With DFT (PBEsol), we obtain for AuPN2 (#122) a volume of 11.0 Å³/atom.
Calculations on SrPdSb (strontium palladium antimonide) (#187) (uniaxially strained by +2% along [1-100]) with rev-vdW-DF2 yield a volume of 27.4 Å³/atom.
With HSE06 hybrid DFT, we obtain for the Hg-Au-Cu compound Hg2AuCu (#123) a volume of 18.2 Å³/atom.
With r2SCAN meta-GGA, we obtain for WRh6Sn (P4/mmm) a volume of 14.6 Å³/atom.
With optB88-vdW, we obtain for BaNbNO2 (#99) a volume of 14.9 Å³/atom.
Calculations on PdAu2InSb (palladium gold indium antimonide) (#156) with HSE06 hybrid DFT yield a volume of 20.8 Å³/atom.
Calculations on cubic perovskite CaFeO3 with r2SCAN meta-GGA yield a volume of 10.5 Å³/atom.
Calculations on TaTi3C4 (tantalum titanium carbide) (#65) with SCAN+rVV10 yield a volume of 10.3 Å³/atom.
Calculations on GaAl5As6 (gallium aluminum arsenide) (#25) with PET-OMAD-S (machine-learned potential) yield a volume of 22.9 Å³/atom.
With r²SCAN+SOC, we obtain for HfTaNb2C4 (hafnium tantalum niobium carbide) (#65) a volume of 11.5 Å³/atom.
Calculations on AuSe (gold selenide) (#12) with rVV10 yield a volume of 24.3 Å³/atom. In experiments on it, the volume is 23.02 Å³/atom (diffraction).
With PET-OMAD-S (machine-learned potential), we obtain for Cu (R-3m) a volume of 11.3 Å³/atom. As measured, Cu (Fm-3m) has a volume of 11.49 Å³/atom (180 K, diffraction).
With PET-OMat-S (machine-learned potential), we obtain for GeC (#166) (biaxially strained by +3% in the (10-10) plane) a volume of 13.2 Å³/atom.
Calculations on In4BAs2PSb2 (#8) with r²SCAN+D3(BJ)-ATM yield a volume of 26.5 Å³/atom.
With r²SCAN+rVV10, we obtain for CdSn2Br6 (cadmium tin bromide) (#12) a volume of 30.1 Å³/atom.
With rVV10, we obtain for ZrSnSe2Te2 (P3m1) a volume of 29.7 Å³/atom.